First-principles data

Crystal	Space group	Case	Functional	Remark	Result	experiment
MgS (magnesium sulfide)	F-43m	-	r²SCAN+rVV10	-	volume 22.5 Å³/atom	MgS (Fm-3m): volume 17.61 Å³/atom (diffraction)
SnS2 (tin disulfide)	Pnnm	-	DFT-PBEsol	-	lowest optical phonon at the zone centre (negative if imaginary) -88.26 cm⁻¹	-
Zr3TaC2N2	R-3m	+3% biaxial strain in the (0001) plane, other dimensions held	PET-OMat-S (machine-learned potential)	without LO-TO splitting	highest zone-center phonon 590 cm-1	-
V2Pd intermetallic	P4/nmm	at 4 GPa	DFT-PBEsol	without LO-TO splitting	highest zone-center phonon 340 cm-1	-
Cu2ZnSiSSe3	Cm	-	DFT (LDA)	-	formation energy -0.47 eV/atom	-
MgZnSi2Sb3P	P1	+1.6% uniaxial strain along [001]	DFT-HSE06	-	longest distance from Si to its first shell of neighbours 2.601 Å; mean transverse strain -0.402 %	-
SiS2 (silicon disulfide)	C2221	-	r²SCAN+D4	-	calculated band gap 3.03 eV	-
FeNi2Cu	P4/mmm	-	DFT-PBEsol	-	longitudinal speed of sound in a polycrystal 5.872 km/s; transverse speed of sound in a polycrystal 3.085 km/s; elastic Debye temperature 465.2 K	-
TaNbCN	Pmm2	-	PET-OMat-S (machine-learned potential)	-	formation energy -0.75 eV/atom	-
GaMg2Ge	R3m	-	DFT-PBEsol	-	elastic Debye temperature 196.9 K	-
potassium yttrium sulfide (KYS2)	R-3m	+2% biaxial strain in the (11-20) plane, other dimensions held	WC	-	energy relative to the unstrained cell 6.813 meV/atom; mean in-plane stress, positive in tension 2.063 GPa	-
SiO2	I-42d	-	DFT-r2SCAN	-	highest zone-centre vibration of the computed cell 1130 cm⁻¹	-
α-lithium oxide	-	-	r²SCAN+rVV10	-	volume 7.9 Å³/atom	volume 8.19 Å³/atom (diffraction)
In6N3S2O	C2/m	-	SevenNet-l3i5 (machine-learned potential)	-	volume 16.6 Å³/atom	-
Hf5Cr intermetallic	Cmmm	-	DFT-PBEsol	-	bulk modulus 121 GPa	-
rubidium potassium chloride (RbKCl2)	Fm-3m	-	PET-MAD-S 1.6 (machine-learned potential)	-	volume 28.7 Å³/atom	-